How well do first-principles methods describe B2 ZrOs?

Volume: calculated: WC 17.21 Å³/atom; RPBE 17.94 Å³/atom; rSCAN 17.46 Å³/atom; PW91 17.66 Å³/atom; DFT (r2SCAN) 17.53 Å³/atom; revTPSS 17.21 Å³/atom; MACE-MPA-0 (machine-learned potential) 17.8 Å³/atom; AM05 17.05 Å³/atom; DFT (PBE) 17.67 Å³/atom; revPBE 17.88 Å³/atom; PET-MAD-S 1.6 (machine-learned potential) 17.52 Å³/atom; DFT (PBEsol) 17.12 Å³/atom; DFT (LDA) 16.78 Å³/atom; SCAN 17.29 Å³/atom | measured: 17.37 Å³/atom (diffraction)
Band gap: calculated: DFT (PBE) 0.00 eV; r2SCAN+rVV10 0.00 eV; PW91 0.00 eV; DFT (LDA) 0.00 eV; DFT (PBEsol) 0.00 eV; WC 0.00 eV; SCAN 0.00 eV; AM05 0.00 eV; RPBE 0.00 eV; DFT (r2SCAN) 0.00 eV; rev-vdW-DF2 0.00 eV; rSCAN 0.00 eV; revPBE 0.00 eV; vdW-DF-cx 0.00 eV | measured: 0 eV (a metal, no gap)
Lattice constant a: calculated: DFT (PBE) 3.282 Å; DFT (PBEsol) 3.247 Å | measured: 3.263 Å (diffraction)